AlGaPAs (space group No. 26), pressure: 1 GPa by GGA-PBEsol → volume 21.2 Å³ per atom
L12 Pt3Sn by SevenNet-0 (machine-learned potential) → volume 16.8 Å³ per atom [measured: volume = 16.00 Å³/atom (diffraction)]
NaCl-type aluminum arsenide by LAK → volume 18.4 Å³ per atom [measured: AlAs (F-43m): volume = 22.67 Å³/atom (diffraction)]
RhPtCd4 (space group No. 139) by GGA-PBEsol → volume 20.6 Å³ per atom
GeSi2S6 (space group No. 21) by GGA-PBEsol → volume 27.2 Å³ per atom
KZn2BO3Cl2 (space group R32), +1.6% biaxial strain in the (0001) plane by GGA-PBEsol → volume 20.5 Å³ per atom
MnFe2 (space group P-3m1), -2% biaxial strain in the (0001) plane by MEAM (force field) → volume 11.5 Å³ per atom
In2GaScAs4 (space group No. 156) by MACE-MPA-0+D3(BJ) (machine-learned potential) → volume 27.3 Å³ per atom